crystal  symmetry  case  theory  remark  result  experiment
AlB2-type ScB2  P6/mmm  -1.6% biaxial strain in the (10-10) plane  optB88-vdW  -  N(E) within ~0.2 eV of EF 0.294 states/eV per atom; mean carrier speed at the Fermi energy 5.937 10⁵ m/s  -
zinc-blende BP  F-43m  -4.5% biaxial strain in the (111) plane, other dimensions held  r2SCAN meta-GGA  -  directional harmonic mean hole mass ⟨1/mh*⟩⁻¹ 0.262 mₑ  -
CsCl-type MgLa  -  +2% [001] uniaxial strain, lateral dimensions fixed  PET-OMat-S (machine-learned potential)  without LO-TO splitting  maximum zone-center phonon frequency (no LO-TO splitting) 187 cm^-1  -
tetragonal BAl2P2As  I-4m2, tetragonal  -  DFT-LDA  -  vt (polycrystal) 4.201 km s⁻¹; elastic-constant Debye temperature TD 535.7 K  -
trigonal BeHgS2  P3m1, trigonal  -  DFT (PBEsol)  -  single-crystal elastic constant C13 50.15 GPa; single-crystal elastic constant C33 182.9 GPa; single-crystal elastic constant C44 28.54 GPa; Voigt-Reuss-Hill Poisson ratio ν_VRH 0.316; longitudinal wave speed cL in a polycrystal 4.291 km s⁻¹; vt (polycrystal) 2.227 km s⁻¹  -
stishovite (SiO2)  P42/mnm, tetragonal  -  DFT (PBEsol)  without LO-TO splitting  maximum zone-center phonon frequency (no LO-TO splitting) 927 cm^-1  highest zone-centre phonon = 967 cm⁻¹ (rutile (stishovite), Raman scattering)
wurtzite LiI  -  -  SCAN  -  atomic volume 32.4 A^3/atom  LiI (Fm-3m): volume = 27.00 Å³/atom (diffraction)
alpha-Ga  -  ε_[100] = +0.5%, uniaxial  DFT (PBEsol)  -  D_calc 6.052 g cm⁻³; mean NN distance 2.481 Å; minimum first-shell coordination distance d_min of Ga 2.481 Å; longest Ga–neighbour distance in the first coordination sphere 2.787 Å; average Poisson strain -0.144 %  unstrained Ga (orthorhombic, Cmce): density = 5.9 g/cm³ (293 K)
hcp Hf  P63/mmc, hexagonal  -  DFT (PBEsol)  -  single-crystal elastic constant C13 73.70 GPa; single-crystal elastic constant C33 205.1 GPa; single-crystal elastic constant C44 52.27 GPa; Voigt-Reuss-Hill Poisson ratio ν_VRH 0.290; longitudinal wave speed cL in a polycrystal 3.716 km s⁻¹; vt (polycrystal) 2.021 km s⁻¹  C13 = 66.1 GPa (hcp, single crystal, 298 K, contains 4.1 mass% Zr), C33 = 197 GPa (experimental value quoted from Landolt-Börnstein), C44 = 55.7 GPa (hexagonal, single crystal, 293 K), Poisson's ratio = 0.289 (hcp), longitudinal speed of sound = 3671 m/s (hcp, 293 K), transverse speed of sound = 2000 m/s (hcp)
A15 V3Si  Pm-3n  -  DFT (PBE)  -  atomic volume 13.1 A^3/atom  volume = 13.30 Å³/atom (diffraction)
wurtzite BeSe  -  -  LDA (VWN)  -  me* 0.39 mₑ  -
tetragonal PbTiO3  P4mm, tetragonal  -  DFT (PBEsol)  doubtful  me* 0.84 mₑ  -